- SnPbGe2 (Pmc21), -0.8% biaxial strain in the (001) plane: r2SCAN meta-GGA average volume per atom 29.9 Å^3/atom
- AgPd3 (Cmmm, orthorhombic): PET-OMAD-S (machine-learned potential) average volume per atom 15.0 Å^3/atom
- Y2Pt3PdZn2 (P3m1): DFT (PBEsol) average volume per atom 18.1 Å^3/atom
- paramontroseite VO2 (Pnma), +2% biaxial strain in the (001) plane: DFT (PBEsol) average volume per atom 10.6 Å^3/atom; vs experiment: unstrained VO2 (Pnma): volume 11.21 Å³/atom (diffraction)
- HfSc2C2 (Immm, orthorhombic): DFT (PBEsol) average volume per atom 14.9 Å^3/atom
- Rb2TlI3 (Immm), -1.5% biaxial strain in the (001) plane: DFT-LDA average volume per atom 41.9 Å^3/atom
- Ag2MgSiSe4 (I-42m, tetragonal), uniaxial strain ε = -1.5% along [001]: DFT (PBEsol) average volume per atom 24.5 Å^3/atom
- YLa3Sb4 (Cmmm, orthorhombic): vdW-DF2 average volume per atom 36.6 Å^3/atom
- CuCd2 (I4/mmm, tetragonal): DFT (PBEsol) average volume per atom 17.0 Å^3/atom
- In4BiSb2Se (I-42m): SevenNet-0 (machine-learned potential) average volume per atom 36.9 Å^3/atom
- Tl2MgCa (Fm-3m, cubic): SevenNet-l3i5 (machine-learned potential) average volume per atom 26.9 Å^3/atom
- Cu5Pt (P4/mmm, tetragonal): EAM (force field) (remark: doubtful: it relaxed to a cell whose proportions differ from the given one's by over 8%) average volume per atom 12.1 Å^3/atom
- MgTi2Sn (P4/mmm): DFT (PBEsol) average volume per atom 18.2 Å^3/atom
- Ag5LaF8 (I-4m2, tetragonal): HSE06 hybrid DFT average volume per atom 15.8 Å^3/atom
- B20 AlPt: DFT (PBEsol) average volume per atom 14.4 Å^3/atom
- AlLuY2O6 (R-3, rhombohedral): SevenNet-l3i5+D3(BJ) (machine-learned potential) average volume per atom 12.1 Å^3/atom